* Sr2EuBiO6 (space group P21/c): r2SCAN ρ 6.90 g/cc, ΔE vs. competing phases -32 meV/atom, cohesive energy (E_coh) 4.98 eV atom⁻¹
* Dy2Mo2O7 (space group Fd-3m), j: 0.2, double counting: following, bands: pbesol, kelvin: 600: PBEsol+DMFT at 600 K with J = 0.2 eV, paramagnetic (remark: 4f levels left out; 4f moments left out) DMFT spectral gap in the paramagnetic state 0.0 eV, DMFT mass enhancement 2.10, linear specific-heat coefficient γ (DMFT, per f.u.) 54.6 mJ/(mol K²), maximum persistent local moment μ_loc (one Cartesian component, paramagnetic DMFT) 1.02 Bohr magnetons, largest single-axis instantaneous local moment from dynamical mean-field theory 1.78 Bohr magnetons; vs experiment: Dy2Mo2O7 (Fd-3m): band gap = 0.17 eV (single crystal, 10 K, optical conductivity)
* Ag2Ga2TeS3 (space group C2, No. 5): r2SCAN+rVV10 volume per atom 23.1 Å3/atom
* Ti2InN MAX phase: r2SCAN ΔHf -1.21 eV atom⁻¹
* Cd2WMoO8 (space group I-4): r2SCAN computed energy gap 3.08 eV
* chalcopyrite zinc tin phosphide: the RPA on formation and cohesion (on r2SCAN's orbitals) cohesive energy E_coh from ACFDT-RPA 3.06 eV atom⁻¹
* NbAu (space group P4/nmm, No. 129): r2SCAN ρ 13.54 g/cc, ΔE vs. competing phases 63 meV/atom, cohesive energy (E_coh) 5.05 eV atom⁻¹, D(EF) 0.75 per eV per atom
* BaPbO2 (space group C2/c, No. 15): r2SCAN ΔHf -2.04 eV atom⁻¹
* NaMg4As3 (space group R-3m, No. 166), (0001) surface: r2SCAN E_vac − E_VBM 3.18 eV
* CuScSeS (space group P3m1, No. 156): the RPA on the bulk modulus (on r2SCAN's orbitals) B0 (RPA) 81.5 GPa
* Cs2LiSb (space group Cmcm, No. 63): HSE06 computed minimum direct energy gap 1.57 eV
* PtSe (space group P42/mmc): r2SCAN bulk modulus B0 118 GPa
* K2GeTeO6 (space group Imma, No. 74): r2SCAN ρ 4.68 g/cc, cohesive energy (E_coh) 4.05 eV atom⁻¹
* tetragonal cadmium diphosphide: HSE06 computed energy gap 2.14 eV; vs experiment: band gap = 2.02 eV (single crystal, 293 K)
* Bi2Au4O5 (space group Pnna, No. 52): r2SCAN net magnetization 0.00 Bohr magnetons per atom
* Ca2NiTeO6 (space group P21/c, No. 14), transition: Néel: HSE06 fit to orders Néel temperature in the mean-field approximation from a fit to HSE06 energies of magnetic configurations 12 K, Curie-Weiss temperature from HSE06 energy mapping -26 K, magnon bandwidth from HSE06 energy mapping 5 meV, magnon velocity from HSE06 energy mapping 3.2 km/s
* SrAlSi5O2N7 (space group P1, No. 1): HSE06 computed minimum direct energy gap 5.30 eV
* cadmium tin phosphide chalcopyrite: r2SCAN shear modulus of elasticity 31 GPa, E 81 GPa
* LiLa2FeO6 (space group R-3, No. 148), (11-20) surface: r2SCAN γ_surf 1.14 J m⁻²
* ThUC2 (space group R-3m, No. 166): r2SCAN shear modulus of elasticity 74 GPa, E 189 GPa
* La4MgMo2O12 (space group P-1, No. 2): r2SCAN+U max. atomic moment 0.49 Bohr magnetons, magnetization 0.00 T, ferromagnetic stabilization energy relative to the lowest competing magnetic order -1.3 meV per magnetic atom
* In2Bi (space group P63/mmc, No. 194): the RPA on the bulk modulus (on r2SCAN's orbitals) B0 (RPA) 46.9 GPa
* ZnTi5N6 (space group C2/m, No. 12): r2SCAN net magnetization 0.00 Bohr magnetons per atom
* TiFe14Ga (space group Cmmm): r2SCAN ρ 7.76 g/cc, ΔE vs. competing phases 11 meV/atom, cohesive energy (E_coh) 4.62 eV atom⁻¹, D(EF) 0.55 per eV per atom
* Dy2V2O7 (space group Fd-3m, No. 227): r2SCAN shear modulus of elasticity 97 GPa, E 254 GPa
* millerite (NiS) (space group R3m): r2SCAN shear modulus of elasticity 65 GPa, E 150 GPa
* AgCd2AlS4 (space group Pmn21, No. 31): r2SCAN+rVV10 net magnetization 0.00 Bohr magnetons per atom
* stibnite antimony trisulfide, scheme: MBD-FI, parts: chains: HSE06+TS (on r2SCAN+rVV10's structures) binding energy between chains from HSE06 with Tkatchenko–Scheffler dispersion 386 meV/Å
* L12 triiron aluminide: r2SCAN max. atomic moment 2.58 Bohr magnetons, magnetization 1.74 T, absolute value of the spin polarization at EF 47 %, ferromagnetic stabilization energy relative to the lowest competing magnetic order 136 meV per magnetic atom; vs experiment: Fe3Al (D03, Fm-3m): ordered moment = 1.46 μB (for Fe, Fe1 site); Fe3Al (Fm-3m): saturation magnetisation = 1.1 T (293 K)
* PtVO4 (space group Cmmm, No. 65): r2SCAN+U+rVV10 shear modulus of elasticity 111 GPa, E 294 GPa
* SrLaNiRuO6 (space group Pc, No. 7), (11-1) surface: r2SCAN (remark: may be polar) γ_surf 1.48 J m⁻²
* Ca2HgSb (space group Amm2, No. 38): r2SCAN+rVV10 volume per atom 28.8 Å3/atom